Computed values

compound & space group & case & functional & remark & result & experiment \\
\hline
Ti3NbO8 & C2/m & +1.2% uniaxial strain parallel to [100] & revPBE & doubtful & density of states within about 0.4 eV of the Fermi level 0.362 states/eV per atom & - \\
Bi2MnS4 & - & isolated sheet & DFT (PBEsol) & - & largest spin moment on one atom 4.256 μB & - \\
ReMoS2Te2 & P3m1 & +0.8% uniaxial strain parallel to [0001] & vdW-DF2 & - & density of states within about 0.2 eV of the Fermi level 0.450 states/eV per atom & - \\
CuSmBiO4 & I4mm & +1.6% uniaxial strain parallel to [100] & DFT (PBE) & - & density of states within about 0.2 eV of the Fermi level 0.733 states/eV per atom; spin polarisation near the Fermi level 86.53 %; largest spin moment on one atom 4.947 μB; energy relative to the unstrained cell 1.412 meV/atom; uniaxial stress, positive in tension 2.052 GPa & - \\
ordered Si1.5Ge1.5N4 & C2 & - & DFT (PBEsol) & - & calculated smallest direct gap 3.037 eV & - \\
Ti2CaBaO6 & P4/mmm & +1.6% [110] uniaxial strain, lateral dimensions fixed & r2SCAN meta-GGA & - & calculated smallest direct gap 2.422 eV & - \\
Mg3SeTe2 & P6_3mc & - & GLLB-SC & - & calculated smallest direct gap 3.858 eV & - \\
GdN & Fm-3m & - & DFT (PBEsol) & - & density 9.525 g/cm³; mean distance to the nearest neighbour 2.462 Å; lattice constant a 4.925 Å; mean distance from the Gd site to its 6 nearest neighbours 2.462 Å & density = 9.1 g/cm³ (cubic, 298 K), a = 4.98 Å \\
ordered Cd0.5Zn0.5S & P3m1 & (0001) in-plane biaxial strain of -1.5% & r2SCAN meta-GGA & without LO-TO splitting & highest zone-center phonon frequency 347 cm-1 & - \\
PbCo3C & Pm-3m & - & DFT (PBE) & - & net magnetic moment 0.44 μB/atom & - \\
NbBiBa2O6 & P4/mmm & - & SevenNet-l3i5 (machine-learned potential) & - & volume 16.4 Å³/atom & - \\
InGa3Te4 & P3m1 & - & SevenNet-0+D3(BJ) (machine-learned potential) & without LO-TO splitting & highest zone-center phonon frequency 250 cm-1 & - \\